| crystal | symmetry | method | shear elastic modulus [GPa] | elastic modulus [GPa] | Poisson's coefficient ν | calculated density [g/cm3] | bulk modulus under hydrostatic loading [GPa] | universal elastic anisotropy (AU) | experiment |
|---|---|---|---|---|---|---|---|---|---|
| Mg2CoV2O8 | Cmce | r²SCAN+U | 67.3 | 171 | 0.27 | 3.91 | 124 | 0.06 | - |
| Sc3Pd4Zn | R-3m | r2SCAN | 23.7 | 66.8 | 0.41 | 7.72 | 126 | 2.1 | - |
| Sc6RuIr5 | Cmmm | r2SCAN | 87.9 | 226 | 0.29 | 11.2 | 177 | 0.00 | - |
| YbMoO4Cl | P-1 | r2SCAN | 27.3 | 71.9 | 0.32 | 5.17 | 63.2 | 1.8 | - |
| SrCu2Ge | P63/mmc | r2SCAN | 31.9 | 82.1 | 0.28 | 5.88 | 60.5 | 2.4 | - |
| ScSb | P63/mmc | r²SCAN+rVV10 | 44.3 | 110 | 0.25 | 5.39 | 72.1 | 0.56 | ScSb (Fm-3m): bulk modulus = 58 GPa (powder, synchrotron X-ray diffraction under pressure) |
| Tb3NiGe2 | Pnma | r2SCAN | 47.5 | 119 | 0.26 | 8.41 | 80.2 | 0.46 | - |
| InGeSbO6 | P42nm | r2SCAN | 104 | 268 | 0.29 | 6.69 | 209 | 1.4 | - |
| Sn5TeSe4 | I4 | r²SCAN+rVV10 | 13.3 | 35.9 | 0.35 | 6.10 | 38.5 | 65 | - |
| Ti3GaAl2 | Cmmm | r2SCAN | 79.3 | 196 | 0.24 | 4.67 | 123 | 0.75 | - |
| Cs2Ti5O11 | C2/m | r2SCAN | 23.7 | 61.8 | 0.30 | 4.00 | 40.6 | 7.9 | - |
| TiCo2Sn2 | Pmmn | r2SCAN | 67.5 | 174 | 0.29 | 8.15 | 136 | 0.13 | - |